Computed values

Task: estimate the r2SCAN+rVV10 result for the (02-21) surface of NaOCN [R3m].
Answer: surface energy 0.40 J/m²

Task: estimate the HSE06 result for SmGeO [R-3m] (remark: 4f levels left out).
Answer: computed band gap 1.23 eV

Q: What does r2SCAN+rVV10 give for AgCuMgSiTe4 [No. 82]?
A: The shear modulus is 18 GPa and the Young's modulus is 48 GPa.

Task: estimate the r2SCAN+D4 result for SbB15Se16 [No. 8].
Answer: static dielectric constant 8.8

Q: What does vdW-DF3-opt2 give for Bi4As2Se3 [No. 164]?
A: The formation energy is -0.20 eV per atom.

Task: estimate the r²SCAN result for the (11-20) surface of RbAg4Sb2 [R-3m].
Answer: surface energy 0.54 J/m²

Task: estimate the HSE06 result for α-quartz-type GaAsO4 [No. 152].
Answer: computed least direct gap 5.49 eV

Q: What does the study of adsorption in HSE06+D4 (starting from r2SCAN's structures) give for the (110) surface of Cu2CdO4 [I41/a] (slab: large)?
A: The adsorption energy of OH by HSE06+D4 is 0.71 eV.

Task: estimate the the study of adsorption in HSE06+D4 (starting from r2SCAN+rVV10's structures) result for the (100) surface of orthorhombic MgSiN2 [No. 33].
Answer: adsorption energy of CO by HSE06+D4 -0.97 eV

Q: What does r2SCAN+rVV10 give for Bi2SnTe4 [R-3m]?
A: The density is 7.19 g/cm³, the energy above competing phases is 8 meV/atom and the cohesive energy is 2.93 eV/atom.
Experimentally, it has a density of 7.49 g/cm³ (trigonal, calculated from lattice parameters).

Task: estimate the r2SCAN+rVV10 result for As2O3 [No. 4].
Answer: volume 15.9 Å³ per atom
In the lab, As2O3 (P21/c) shows a volume of 16.34 Å³/atom (298 K, diffraction).

Q: What does r2SCAN+rVV10 give for the (110) surface of HfAl2Ge [No. 139]?
A: The surface energy is 1.51 J/m².

Task: estimate the r²SCAN result for a Ni interstitial in SrMg8Ga4 [No. 139] (remark: with the framework broken).
Answer: binding energy of one added Ni atom -0.18 eV

Q: What does r²SCAN give for Bi3IrO7 [Cmcm]?
A: The bulk modulus is 150 GPa.

Task: estimate the RPBE result for the (010) surface of WRu6Al5 [Cmmm].
Answer: adsorption energy of H by RPBE -0.48 eV, adsorption energy of S by RPBE -1.635 eV and adsorption energy of H less that of S by RPBE 1.16 eV

Q: What does HSE06 give for ZnAl4S7 [Pmn21]?
A: The computed band gap is 4.19 eV.